Simulation summary

Within DFT-LDA, a 2D slab of stannic oxide is found to have a calculated Eg (direct) of 3.246 eV.
In2YN3 (space group P-3m1) was studied in HSE03, where its calculated Eg (direct) equals 1.558 eV.
Within GGA-PBEsol, ordered Rb2K0.5Na0.5AuO (space group P4/mmm) (-1.5% biaxial strain in the (001) plane) (remark: doubtful: the gap is so narrow that the bands may be inverted) is found to have an electron effective mass of 0.32 m₀.
InAlPSb (space group P3m1) was studied in GGA-PBEsol, where its ΔHf equals -0.12 eV per atom.
RuCo2NiSi8 (space group P2/m) (-3.6% biaxial strain in the (100) plane) was studied in SevenNet-l3i5 (machine-learned potential), where its total energy per atom referenced to zero strain equals 14.25 meV per atom and its direction-averaged in-plane stress σip (positive for tension) equals -4.120 GPa.
SnAuAg (space group I4/mmm) was studied in GGA-PBE, where its average DOS within approximately ±0.2 eV of the Fermi level equals 0.348 states/eV per atom.
Within PBE+D3(BJ), ordered Al0.25Ga0.75Te0.375Se0.375S0.25 (space group Pm) is found to have a cell volume per atom of 25.8 Å^3/atom.
Within GGA-PBEsol, Ruddlesden–Popper Ti3La2Na2O10 (at 8 GPa) is found to have a calculated VBM–CBM gap of 2.06 eV. In the lab, Ti3La2Na2O10 (I4/mmm) at ambient pressure shows a band gap of 3.5 eV (powder).
Within GGA-PBE, ZnPtHf4 (space group C2/m) is found to have a lowest zone-center optical phonon frequency (negative if imaginary) of 38.49 cm-1.
ordered Hf0.4Zr0.2Ti0.4N (space group R-3m) (-0.75% uniaxial strain along [0001]) was studied in GGA-PBE, where its unit-cell parameter a equals 3.159 Å, its unit-cell parameter c equals 37.97 Å, its D_calc equals 9.319 g/cc, its mean nearest-neighbor separation equals 2.202 Å, its d_min(N–first shell) equals 2.170 Å and its longest N bond length in the first coordination shell equals 2.262 Å.
Within r²SCAN, Al2GaP3 (space group P3m1) is found to have a Debye temperature (elastic) of 518.2 K.
Ti2HfGeO8 (space group P2/m) was studied in GGA-PBE, where its cell volume per atom equals 10.9 Å^3/atom.
titanic chloride (space group P2/c) was studied in PBE+D3(BJ), where its average distance from the Ti site to its 6 nearest neighbors equals 2.372 Å.
Within GGA-PBEsol, α-titanium (+1.6% biaxial strain in the (0001) plane) is found to have a unit-cell parameter a of 2.943 Å, a unit-cell parameter c of 4.521 Å, a D_calc of 4.689 g/cc, a mean nearest-neighbor separation of 2.828 Å, a d_min(Ti–first shell) of 2.828 Å and a longest Ti bond length in the first coordination shell of 2.943 Å. Experimentally, unstrained Ti (P63/mmc) has a density of 4.5 g/cm³ (wire). Experimentally, unstrained Ti (hcp, P63/mmc) has a = 2.95, c = 4.684 Å (298 K, average of several determinations).
Within GGA-PBEsol, Ge2Si (space group I-4m2) (remark: without LO-TO splitting) is found to have a top zone-centre optical mode of 401 cm-1.
AlGaO3 (space group R3m) (-1% uniaxial strain along [1-100]) was studied in HSE06@PBE, where its calculated VBM–CBM gap equals 3.66 eV. In experiments on AlGaO3 (alloy, R-3c), the band gap is 6.45 eV (film, XPS energy-loss onset).